Computed values

crystal & symmetry & case & theory & remark & result & experimental value \\
\hline
PtSn4 & Ccce & - & PBEsol & - & lattice constant a 6.421 Å; lattice constant b 11.41 Å; lattice constant c 6.380 Å; density 9.523 g/cm³; mean distance to the nearest neighbour 2.787 Å; shortest distance between two atoms 2.787 Å & a = 6.418, b = 11.366, c = 6.384 Å (orthorhombic PtSn4, Ccce setting, diffraction refinement, on the paper's own axes) \\
monoclinic Nb$_{2}$InScS$_{4}$Se$_{4}$ & Cm, No. 8 & atomically thin sheet, number of layers: 2 & PBE+D3(BJ) & - & mean distance to the nearest neighbour 2.506 Å; height between the outermost atoms 9.026 Å; mean spacing of the layers 5.870 Å & - \\
orthorhombic HfSnO$_{4}$ (hafnium tin oxide) & Pnc2, No. 30 & (010) slab, 4.9 Å thick film & vdW-DF-C09 & doubtful: it includes the strain energy of another functional's geometry & surface energy 2.16 J/m2 & - \\
cubic gallium monophosphide & - & (110) slab, 3.9 Å thick film & PBEsol & - & electron affinity 3.83 eV & electron affinity = 3.45 eV (single crystal, (110) face, cleaved surface, approximate preliminary value, photoemission) \\
cubic elemental magnesium & Fm-3m, No. 225 & (311) slab, 9.5 Å thick film & r2SCAN+D4 & - & density of states within about 0.2 eV of the Fermi level 0.484 states/eV per atom & - \\
GeSi2O6 & C2 & N substituting for O (site 2 of 3), 4.17% N & HSE06@PBE & doubtful & calculated widest gap near the Fermi level 3.103 eV & - \\
tetragonal Fe$_{2}$CoNi intermetallic & I-4m2, No. 119 & (100) slab, 5.3 Å thick film & PBE & - & mean distance to the nearest neighbour 2.453 Å; distance between the film's outermost nuclei 3.620 Å; shortest distance between two atoms 2.425 Å & - \\
hexagonal titanium monosulphide & P6$_{3}$/mmc, No. 194 & (10-10) slab, 5.6 Å thick film & PBE & - & work function 3.81 eV & - \\
Ag4BrCl3 & Pm-3m & - & PBE & - & volume 22.8 Å³/atom & - \\
trigonal NbTaSi$_{2}$C$_{4}$ & P3m1, No. 156 & neutral antisite niobium on the silicon sublattice (site 1 of 2), 32-atom cell, chemical potentials of the pure elements & r2SCAN & - & formation energy 0.08 eV & - \\
ε-gallium monoselenide & - & - & PBE+D3(BJ) & - & volume 24.4 Å³/atom & volume = 24.14 Å³/atom (diffraction) \\
vacancy-ordered double perovskite WRb$_{2}$Cl$_{6}$ & - & (111) slab, 11.4 Å thick film & PBE & - & density of states within about 0.2 eV of the Fermi level 1.246 states/eV per atom & - \\
tantalum(III) nitride & - & (10-10)-oriented film, ≈8 Å thick, Ta → W substitution at the outermost Ta sites & PBE & - & work function 4.50 eV & - \\
monoclinic SnGeS$_{2}$Se$_{2}$ & Pm, No. 6 & atomically thin sheet, 1L & PET-MAD-S 1.6 (machine-learned potential) & doubtful: it includes the strain energy of another functional's geometry & formation energy -0.28 eV/atom & - \\
monoclinic ordered Si$_{0.5}$Ge$_{0.5}$ & Cm, No. 8 & boron replacing silicon (site 2 of 6), 1/18 substitution & PET-OMat-S (machine-learned potential) & - & substitution energy 0.59 eV & - \\
orthorhombic MoWGe$_{2}$Si$_{2}$ & Cmmm, No. 65 & gallium replacing germanium, 1/12 substitution & PBE & - & density of states within about 0.4 eV of the Fermi level 0.213 states/eV per atom & - \\
tetragonal iridium(IV) oxide & P4$_{2}$/mnm, No. 136 & aluminum replacing iridium, 1/8 substitution & r2SCAN & - & density of states within about 0.4 eV of the Fermi level 0.445 states/eV per atom & - \\
A15 IrTi$_{3}$ & - & - & PBE & - & lattice constant a 5.016 Å & a = 5 Å (A15) \\
monoclinic Bi$_{2}$Sb$_{2}$SeTe$_{5}$ & Pm, No. 6 & atomically thin sheet, number of layers: 3 & LDA & - & hole mass (harmonic mean over directions) 0.886 m_e & - \\
Hf6Co3NiSi6 & Cm & - & r2SCAN+rVV10 & - & calculated band gap 0.00 eV & - \\
cubic In$_{3}$ZrCN$_{3}$ & Pm-3m, No. 221 & - & WC & doubtful: it includes the strain energy of another functional's geometry & energy of mixing from In4CN3 and Zr4CN3 in the Pm-3m structure 55.33 meV/atom & - \\
rhombohedral ordered NaCl$_{0.5}$Br$_{0.5}$ & R-3m, No. 166 & (11-20) slab, 15.9 Å thick film & r2SCAN & - & ionization potential 6.34 eV & - \\
trigonal CaZn$_{2}$Sb$_{2}$ (calcium zinc antimonide) & P-3m1, No. 164 & (10-11) slab, 13.8 Å thick film & optB86b-vdW & - & electron affinity 3.80 eV & - \\
rhombohedral Bi$_{2}$LaFeO$_{6}$ (bismuth lanthanum iron oxide) & R3, No. 146 & - & r2SCAN & doubtful: it includes the strain energy of another functional's geometry & formation energy -1.93 eV/atom & - \\
Ga8P5N3 & I4/mmm & - & RPBE & doubtful: it includes the strain energy of another functional's geometry & energy of mixing from GaN and GaP in the Fm-3m structure 279.0 meV/atom & - \\
rhombohedral ordered Sn$_{0.5}$Ge$_{0.2}$Si$_{0.3}$ & R3m, No. 160 & - & PBEsol & - & lattice constant a 4.243 Å; lattice constant c 52.84 Å & - \\
GaAlO3 & R3c & (11-20) surface, 9.7 Å film & LDA & - & calculated smallest direct gap 2.377 eV & GaAlO3 (alloy, R-3c): band gap = 6.45 eV (film, XPS energy-loss onset) \\
germanium monoarsenide & - & atomically thin sheet & WC & - & calculated band gap 1.55 eV & - \\
hexagonal ordered Zr$_{0.25}$Ti$_{0.75}$B$_{2}$ & P6/mmm, No. 191 & - & PET-OMat-S (machine-learned potential) & - & elastic constant C44 241.1 GPa; highest zone-centre vibration of the computed cell 888.9 cm⁻¹; Poisson's ratio (Hill average) 0.136; longitudinal speed of sound in a polycrystal 10.60 km/s; transverse speed of sound in a polycrystal 6.881 km/s; elastic Debye temperature 1079 K & - \\
chalcopyrite SnBeP$_{2}$ & - & - & r2SCAN+D3(BJ) & - & electron effective mass 0.33 m_e & - \\
hexagonal diamond elemental tin & - & (10-11) slab, slab thickness 8.8 Å, H-passivated & PBE+D3(BJ) & - & electron affinity 4.00 eV & - \\
orthorhombic TiTaAl$_{4}$ intermetallic & Amm2, No. 38 & (010) slab, 3.9 Å thick film & PBEsol & - & surface energy 2.00 J/m2 & - \\